DFT results

DFT-HSE06 gives ScAlN2 (No. 156) (cell parameters taken from GaAlN2) a calculated Eg (direct) of 4.110 eV.

DFT-PBEsol predicts that Be4TeO7 (No. 216) (under biaxial strain of -1% in the (111) plane) has an average volume per atom of 9.0 Å³/atom. When unstrained Be4TeO7 (F-43m) is measured, the volume is 9.06 Å³/atom (diffraction).